First-principles data

formula, symmetry, case, measured, method, mean atomic volume [Å^3/atom]
LiNbO3-type SnZnO3, R3c, -, -, TM, 11.4
WV4, P-1, -, -, HSE12s, 13.6
TlGeSbI6, P312, -, -, vdW-DF2, 45.7
CaGeAs2, I-42d, -, -, OFR2, 24.8
TlSr2NaCl6, R3, -, -, PBEsol, 30.8
VYS4, P-1, pressurized to 3 GPa, -, BEEF-vdW, 23.0
AlAgS2, R-3m, uniaxial strain ε = -1.2% along [1-100], unstrained AlAgS2 (P3m1): volume 18.14 Å³/atom (diffraction), HSE06, 19.6
CdHfN2, P3m1, -, -, HISS, 13.5
Hg2SSe, Pmc21, -, -, r2SCAN, 27.8
Mg2SiO4, Cmc21, -1.2% (001) biaxial strain, "unstrained Mg2SiO4 (Pnma): volume 10.33 Å³/atom (298 K, diffraction)", r2SCAN, 8.5
InTeS, Cmcm, pressurized to 4.5 GPa, -, PET-OMAD-S (machine-learned potential), 23.6
TeAsBr, P3m1, -, -, r2SCAN+D3(BJ), 28.7
Ga2IrCu, Fm-3m, -, -, PBEsol, 13.6
Au3Pt, P4/mmm, -, -, EAM (force field), 16.5
Ni5Ti, Cmmm, -, -, HISS, 10.9
Au3AgLi4Se4, C2/m, -, -, SevenNet-l3i5 (machine-learned potential), 22.5